Calculated properties

formula & symmetry & method & remark & result & expt. \\
\hline
Sc6AmO12 & R-3 & r2SCAN & - & largest atomic moment 3.21 μB; magnetisation 0.16 T; lead of parallel spins over the best other order 1 meV per magnetic atom & - \\
tetragonal Sr2CuTeO6 & I4/m, #87 & r2SCAN & - & largest atomic moment 0.68 μB; magnetisation 0.00 T; lead of parallel spins over the best other order -2 meV per magnetic atom & ordered moment 0.69 μB (for Cu, at 1.5 K, by neutron diffraction) \\
V(BF4)F & I-4 & r2SCAN+U & - & largest atomic moment 2.23 μB; magnetisation 0.00 T; lead of parallel spins over the best other order -19 meV per magnetic atom & - \\
RbCoCl3 & P4/mmm & r2SCAN+rVV10 & - & largest atomic moment 2.50 μB; magnetisation 0.00 T; lead of parallel spins over the best other order -122 meV per magnetic atom & RbCoCl3 (P63/mmc): ordered moment 3.19 μB (for Co, 1.5 K, neutron powder diffraction) \\
LiMnSe2 & I-42d & r2SCAN & - & largest atomic moment 3.84 μB; magnetisation 0.49 T; size of the spin polarisation at Fermi level 100 %; lead of parallel spins over the best other order 80 meV per magnetic atom & - \\
orthorhombic LuFeCo & Imma, #74 & r2SCAN & - & largest atomic moment 2.66 μB; magnetisation 0.82 T; size of the spin polarisation at Fermi level 33 % & - \\
orthorhombic Fe2Ni2PdPt3 & Pmmm, #47 & r2SCAN & - & largest atomic moment 3.48 μB; magnetisation 1.10 T; size of the spin polarisation at Fermi level 57 %; lead of parallel spins over the best other order 37 meV per magnetic atom & - \\
NaMnSi & P4/nmm & r2SCAN & the magnetic order is undecided & largest atomic moment 3.32 μB; magnetisation 0.00 T; size of the spin polarisation at Fermi level 0.0 %; lead of parallel spins over the best other order -2 meV per magnetic atom & - \\
triclinic FePdF6 & P-1, #2 & r2SCAN+U & - & largest atomic moment 3.99 μB; magnetisation 0.46 T; lead of parallel spins over the best other order 3 meV per magnetic atom & - \\
orthorhombic Rb2Mn5Te6 & Imm2, #44 & PBE & - & largest atomic moment 3.97 μB; magnetisation 0.00 T; lead of parallel spins over the best other order -373 meV per magnetic atom & - \\
monoclinic NaTi2VO6 & C2/m, #12 & r2SCAN+U & - & largest atomic moment 1.49 μB; magnetisation 0.00 T; lead of parallel spins over the best other order -2 meV per magnetic atom & - \\
monoclinic Li2Fe3RuO8 & C2/m, #12 & r2SCAN+U & - & largest atomic moment 3.87 μB; magnetisation 0.16 T; lead of parallel spins over the best other order -85 meV per magnetic atom & - \\
orthorhombic Mn2CoSn3 & Cmmm, #65 & r2SCAN & - & largest atomic moment 3.46 μB; magnetisation 0.81 T; size of the spin polarisation at Fermi level 11 %; lead of parallel spins over the best other order 12 meV per magnetic atom & - \\
orthorhombic AcMnGe & Pnma, #62 & r2SCAN & - & largest atomic moment 3.96 μB; magnetisation 0.00 T; size of the spin polarisation at Fermi level 0.0 %; lead of parallel spins over the best other order -89 meV per magnetic atom & - \\
orthorhombic Cs5CuN2 & Cmcm, #63 & r2SCAN+rVV10 & - & largest atomic moment 0.38 μB; magnetisation 0.00 T; size of the spin polarisation at Fermi level 0.0 %; lead of parallel spins over the best other order -10.1 meV per magnetic atom & - \\
monoclinic V2O3 & - & r2SCAN+U+rVV10 & - & largest atomic moment 1.47 μB; magnetisation 0.00 T; lead of parallel spins over the best other order -6 meV per magnetic atom & ordered moment 1.25 μB (monoclinic, for V, antiferromagnetic phase) \\
tetragonal UOTe & P4/nmm, #129 & PBE & - & largest atomic moment 1.71 μB; magnetisation 0.35 T; size of the spin polarisation at Fermi level 100 %; lead of parallel spins over the best other order 17 meV per magnetic atom & ordered moment 2 μB (PbFCl type, for U) \\
monoclinic Cs3Fe2Cl7F2 & C2, #5 & r2SCAN+U+rVV10 & - & largest atomic moment 3.74 μB; magnetisation 0.00 T; lead of parallel spins over the best other order -43.4 meV per magnetic atom & - \\
monoclinic Rb3MnO3 & C2/m, #12 & r2SCAN & - & largest atomic moment 2.93 μB; magnetisation 0.00 T; lead of parallel spins over the best other order -95 meV per magnetic atom & - \\
Sr6NiZn3 & Immm & r2SCAN & - & largest atomic moment 0.17 μB; magnetisation 0.01 T; size of the spin polarisation at Fermi level 5 %; lead of parallel spins over the best other order 0.0 meV per magnetic atom & - \\
Sc2IrO6 & P42/mnm & r2SCAN & - & largest atomic moment 1.10 μB; magnetisation 0.00 T; lead of parallel spins over the best other order -67 meV per magnetic atom & - \\
ZnMn2O3 & P3m1 & r2SCAN & - & largest atomic moment 3.88 μB; magnetisation 0.00 T; lead of parallel spins over the best other order -222 meV per magnetic atom & - \\
tetragonal Ag5O(SO4)2 & I4mm, #107 & r2SCAN & - & largest atomic moment 0.39 μB; magnetisation 0.05 T; size of the spin polarisation at Fermi level 100 %; lead of parallel spins over the best other order 6 meV per magnetic atom & - \\
UTaB4 & Cmmm & PBE & - & largest atomic moment 1.09 μB; magnetisation 0.00 T; size of the spin polarisation at Fermi level 0.0 %; lead of parallel spins over the best other order -11 meV per magnetic atom & - \\